| crystal | space group | case | method | remark | result | lab value |
|---|---|---|---|---|---|---|
| trigonal SrGe2Te3 | No. 164 | - | MS0 | doubtful | directionally averaged hole effective mass (harmonic mean) 0.270 m0 | - |
| rhombohedral B2Al5As4Sb3 | No. 160 | - | r²SCAN | - | cell volume per atom 22.7 Å3/atom | - |
| orthorhombic Li2CaGeSe2S2 | No. 42 | - | GGA-PBEsol | - | lowest zone-center optical phonon frequency (negative if imaginary) 97.98 cm^-1; orientationally averaged electronic relative permittivity εr,∞ 6.203; direction-averaged n(0) 2.490 | - |
| rhombohedral BaRh2Sn | No. 166 | +1.5% strain along the [0001] axis, no transverse cell relaxation | TM | - | theoretical band gap Eg 0.00 eV | - |
| orthorhombic PbCd4Te4Se | No. 44 | - | r²SCAN | - | ρ 5.719 g/cm³; mean NN distance 2.799 Å; a-axis length 4.683 Å; lattice parameter b 23.22 Å; cell parameter along the c axis 6.655 Å; average nearest-neighbor distance around Te (CN = 4) 2.885 Å | - |
| Ti3Fe2Ga3 | P-62m | - | SevenNet-l3i5 (machine-learned potential) | - | formation energy from the elements -0.55 eV per atom | - |
| Al3InNP2As | Pm | - | HSE | doubtful: it includes the strain energy of another functional's geometry | formation energy from the elements -0.53 eV per atom | - |
| monoclinic silver carbonate | - | - | HSE | - | theoretical band gap Eg 2.05 eV | band gap 2.5 eV (monoclinic) |
| orthorhombic B4P3N | No. 44 | ε_biax = +3% in the (010) plane | GFN1-xTB (tight binding) | - | theoretical lowest direct band-gap energy E_dir 0.675 eV | - |
| orthorhombic Sc2HfO5 | No. 63 | - | GGA-PBEsol | - | polycrystalline shear wave velocity 3.466 km s⁻¹; Debye temperature from elastic constants 488.7 K | - |
| hexagonal MoO3 (molybdenum trioxide) | No. 173 | ε_biax = -1.2% in the (10-10) plane | GGA-PBEsol | - | cell volume per atom 11.9 Å3/atom | unstrained MoO3 (Pnma): volume 12.68 Å³/atom (293 K, diffraction) |
| monoclinic Hf2ZrS6 | No. 8 | ε_[100] = +2%, uniaxial | GGA-PBEsol | doubtful | static dielectric constant 37.7 | - |